Calculated properties

Formula, Space group, Case, experiment, Method, Remark, Result
Hf8C5, R-3m, on the lattice of Ti8C5, -, PBE, "doubtful: the average over energy may be far from the value at the Fermi level itself, and can even change the other way", DOS near EF (about ±0.4 eV) 0.360 states/eV per atom
Nb2W2S3Se5, P3m1, -, -, PBE+D3(BJ), -, DOS near EF (about ±0.4 eV) 0.368 states/eV per atom
Au7In3Sn2Bi3, P3m1, -, -, rev-vdW-DF2, -, DOS near EF (about ±0.4 eV) 0.429 states/eV per atom
Ta2CrC2, R-3m, spins antiparallel between neighbouring (11-20) planes, -, PW91, -, DOS near EF (about ±0.4 eV) 0.579 states/eV per atom; largest on-site spin moment 1.394 Bohr magnetons
WSi3C4, P3m1, -, -, GFN1-xTB (tight binding), -, DOS near EF (about ±0.4 eV) 0.217 states/eV per atom
Ge8Si7C, Cm, -1.6% uniaxial strain along [001], -, LDA, -, DOS near EF (about ±0.4 eV) 0.083 states/eV per atom; strain-induced change in total energy 2.104 meV/atom; uniaxial tensile stress (negative in compression) -2.111 GPa
KYAg10, P6/mmm, [1-100] axis strained uniaxially by +0.8%, -, vdW-DF, -, DOS near EF (about ±0.4 eV) 0.414 states/eV per atom
MnTe, R-3m, -, "MnTe (P63/mmc): ordered moment = 4.62 μB (for Mn, at 2 K, by neutron diffraction, on a single crystal)", PBEsol, -, DOS near EF (about ±0.4 eV) 0.280 states/eV per atom; maximum phonon frequency at Γ (simulation cell) 153.3 cm-1; largest on-site spin moment 3.998 Bohr magnetons
Ti3Ta5C4, P3m1, -, -, PW91, "doubtful: the average over energy may be far from the value at the Fermi level itself, and can even change the other way", DOS near EF (about ±0.4 eV) 0.618 states/eV per atom
PbSiGe2, Cm, in the unit cell of SnSiGe2, -, PBEsol, -, DOS near EF (about ±0.4 eV) 0.152 states/eV per atom
ZrFe6Ge6, P6/mmm, +4.5% shear strain between [1-100] and [11-20], "unstrained ZrFe6Ge6 (P6/mmm): ordered moment = 1.96 μB (for Fe, 2 K, powder neutron diffraction)", LDA, -, DOS near EF (about ±0.4 eV) 1.022 states/eV per atom; spin polarization near the Fermi level -35.68 %; largest on-site spin moment 1.480 Bohr magnetons
NbWMo2Se8, Pmm2, -, -, PBE+D3(BJ), doubtful, DOS near EF (about ±0.4 eV) 0.282 states/eV per atom
Zr2TaCo3, Cm, in the unit cell of Ti2TaCo3, -, r2SCAN, -, DOS near EF (about ±0.4 eV) 0.718 states/eV per atom
delta-MoN, P63mc, -, -, AM05, -, DOS near EF (about ±0.4 eV) 0.401 states/eV per atom
HfTi7Si8, Pm, [100] axis strained uniaxially by -1.6%, -, PBE, -, DOS near EF (about ±0.4 eV) 0.402 states/eV per atom; strain-induced change in total energy 3.248 meV/atom; uniaxial tensile stress (negative in compression) -4.311 GPa
VTa2NbO8, Imm2, -, -, r2SCAN, -, DOS near EF (about ±0.4 eV) 0.243 states/eV per atom; spin polarization near the Fermi level 36.68 %; largest on-site spin moment 1.732 Bohr magnetons
W3MoGeSi7, Imm2, "+2.4% biaxial strain in the (001) plane, other dimensions held", -, PBEsol, -, DOS near EF (about ±0.4 eV) 0.148 states/eV per atom; mean biaxial stress (tension positive) 11.68 GPa
RbTe2Se6, R-3m, 3 GPa, -, PBEsol, -, DOS near EF (about ±0.4 eV) 0.499 states/eV per atom
Fe2OF3, Cmcm, -, -, PBEsol, not the ground state; doubtful, DOS near EF (about ±0.4 eV) 0.749 states/eV per atom; spin polarization near the Fermi level -81.33 %
GdSb, I4/mmm, -, -, revPBE, -, DOS near EF (about ±0.4 eV) 0.165 states/eV per atom; largest on-site spin moment 7.136 Bohr magnetons
Sn4S3Se5, P3m1, in the unit cell of Mo4S3Se5, -, PBE+D3(BJ), doubtful, DOS near EF (about ±0.4 eV) 0.560 states/eV per atom
CsRbAg2F6, I422, -, -, r2SCAN, -, DOS near EF (about ±0.4 eV) 0.257 states/eV per atom
ZrTi3V2N6, Pmm2, biaxially strained by -0.8% in the (001) plane, -, PBE, -, DOS near EF (about ±0.4 eV) 0.563 states/eV per atom
HfNb2TiO8, Cmm2, [001] axis strained uniaxially by -1.5%, -, LDA, doubtful, DOS near EF (about ±0.4 eV) 0.514 states/eV per atom